Calculated properties

Q: What does r2SCAN+D3(BJ) give for tetragonal TiSnO4 in I41md?
A: The volume is 11.2 Å³ per atom.

Q: What does HSE06 give for triclinic KYIn2I3Cl3 in P1?
A: The volume is 40.4 Å³ per atom.

Task: estimate the HSE06 result for rhombohedral Ni2Ag3 in R-3m (remark: doubtful).
Answer: volume 15.4 Å³ per atom

Q: What does MACE-MPA-0 (machine-learned potential) give for Hf2V3Pt in R-3m?
A: The volume is 16.4 Å³ per atom.

Task: estimate the PBEsol result for ZrTiO4 in C2.
Answer: volume 12.8 Å³ per atom

Task: estimate the LDA result for orthorhombic NbGa in Cmcm (-0.5% biaxial strain in the (010) plane).
Answer: volume 15.7 Å³ per atom

Q: What does MACE-MPA-0 (machine-learned potential) give for cubic MnPd2Ga in Fm-3m?
A: The volume is 15.0 Å³ per atom.

Q: What does r2SCAN give for LiTiNO in Pmmn?
A: The volume is 9.1 Å³ per atom.

Task: estimate the r2SCAN+rVV10 result for trigonal HfZr4Se10 in P-3m1 (+3% uniaxial strain along [11-20]).
Answer: volume 26.0 Å³ per atom

Q: What does HSE06 give for VRuAgZn in F-43m?
A: The volume is 14.7 Å³ per atom.

Task: estimate the r2SCAN result for rock-salt ScSe in Fm-3m (+0.75% biaxial strain in the (110) plane).
Answer: volume 20.5 Å³ per atom
When unstrained ScSe (Fm-3m) is measured, the volume is 20.09 Å³/atom (diffraction).

Task: estimate the r2SCAN result for Rh2Sn3Pb in Fmm2.
Answer: volume 20.3 Å³ per atom

Q: What does SCAN+rVV10 give for reidite (ZrSiO4) in I41/a?
A: The volume is 9.8 Å³ per atom.
In the lab, it shows a volume of 10.09 Å³/atom (diffraction).

Q: What does r2SCAN give for orthorhombic MgBeZnTe3 in Imm2?
A: The volume is 28.1 Å³ per atom.

Q: What does PBEsol give for cubic Cs2SrOsO6 in Fm-3m?
A: The volume is 16.5 Å³ per atom.

Task: estimate the r2SCAN result for AgIn2PSe2 in I-4m2.
Answer: volume 27.3 Å³ per atom